First-principles data

Cu4PdNiSn2 (space group Pmm2) | MACE-MPA-0 (machine-learned potential) | atomic volume 14 Å3/atom
orthorhombic SiSe2 (space group Ibam), biaxial ε∥ = -1.5%, (001) plane | rev-vdW-DF2 (remark: without LO-TO splitting) | highest Γ-point phonon frequency 483 cm⁻¹ [experiment: unstrained SiSe2 (bulk chain structure of edge-sharing tetrahedra, Ibam): highest zone-centre phonon = 515 cm⁻¹ (Raman)]
WMoS4, two-dimensional crystal, fixed WMoSe4 cell | PBEsol | theoretical bandgap energy 1.0 eV
MnFe2PdNi8 (space group P4mm), +0.75% [001] uniaxial strain | PET-OMat-S (machine-learned potential) | atomic volume 12 Å3/atom
MgZn3O4 (space group P3m1), +0.5% biaxial strain in the (0001) plane | rigid-ion Morse (force field) | atomic volume 12 Å3/atom
Pb2FeTaO6 (space group Pmm2), +1% biaxial strain in the (010) plane | PBE (remark: not the ground state) | a 4.021 Å | unit cell dimension b 8.198 Å | c-axis length 4.107 Å | theoretical density 9.165 g/cm³ | mean nearest-neighbor separation 2.047 Å | distance from lead to the closest atom in its first coordination shell 2.455 Å
HfZrTa2O8 (space group P-4m2) | PBE | ΔHf -2.9 eV atom⁻¹
Zr2AgCuSi4 (space group P-4m2) | rSCAN (remark: doubtful: it includes the strain energy of another functional's geometry) | ΔHf -0.4 eV atom⁻¹
PtFe (space group C2/m) | PBEsol | net spin moment 1.6 μB per atom [experiment: PtFe (P4/mmm): net moment = 1.7 μB/atom]
HfTiS2Se2, two-dimensional crystal, uniaxial Δa/a0 = +2.4%, with a the shortest lattice vector | r²SCAN | theoretical bandgap energy 0.4 eV
MgGePBi (space group R3m), -1.6% uniaxial strain along [1-100] | PBE | theoretical bandgap energy 0.0 eV
KInClBr (space group P4mm), biaxial ε∥ = +1%, (100) plane | PBEsol | atomic volume 28 Å3/atom
NaNdZr2O6 (space group Fm-3m), pressurized to 10 GPa | PET-OMat-S (machine-learned potential) | atomic volume 13 Å3/atom
Sr2ZrSnO6 (space group I4/m), biaxial ε∥ = +2%, (110) plane | PBE | theoretical min. direct gap 3.318 eV
Cu2InScO4 (space group P-3m1) | r²SCAN | atomic volume 13 Å3/atom
Ti6GaSb (space group P-6m2) | LDA (VWN) | DOS near EF (about ±0.2 eV) 1.036 states/eV per atom